Calculated properties

[AM05] WC-type niobium nitride: volume = 11 Å³/atom [measured: volume = 10.44 Å³/atom (diffraction)]
[PBE] C54 titanium disilicide: volume = 14 Å³/atom [measured: volume = 14.14 Å³/atom (diffraction)]
[rigid-ion Morse (force field)] silica (#92), pressure: 4 GPa: volume = 12 Å³/atom [measured: SiO2 (P41212) at ambient pressure: volume = 14.11 Å³/atom (10 K, diffraction)]
[PET-MAD-S 1.6 (machine-learned potential)] alpha-molybdenum monoboride, +2% uniaxial deformation along [100]: volume = 10 Å³/atom [measured: unstrained MoB (I41/amd): volume = 10.23 Å³/atom (diffraction)]
[SevenNet-l3i5 (machine-learned potential)] NbTaNa2O6 (#6): volume = 13 Å³/atom
[PBE+U] V2InHoO8 (#126): volume = 12 Å³/atom
[MACE-MPA-0 (machine-learned potential)] Si4CSn3 (Pm), +2.4% uniaxial strain along [100]: volume = 22 Å³/atom
[r2SCAN] HgGa2S4 (Ama2), -1.2% biaxial strain in the (001) plane: volume = 23 Å³/atom [measured: unstrained HgGa2S4 (I-4): volume = 22.21 Å³/atom (diffraction)]
[PBEsol] MoSiC2 (#156): volume = 11 Å³/atom
[PBEsol] ZnCdS2 (#160): volume = 22 Å³/atom
[PBE] VPbH8 (#38) (remark: not the ground state): volume = 9 Å³/atom
[PBE] Hg2Pb2SeTe3 (#8): volume = 36 Å³/atom
[r2SCAN+SOC] B2 RuAl (#221): volume = 13 Å³/atom [measured: volume = 13.39 Å³/atom (diffraction)]
[PW91] Al8Co4Zr (#139): volume = 14 Å³/atom
[CHGNet 0.3.0 (machine-learned potential)] In3GaP2As2 (Amm2), at 1 GPa: volume = 26 Å³/atom
[MACE-MPA-0 (machine-learned potential)] tetragonal barium titanate, -1% uniaxial deformation along [100]: volume = 13 Å³/atom [measured: unstrained BaTiO3 (P4mm): volume = 12.85 Å³/atom (diffraction)]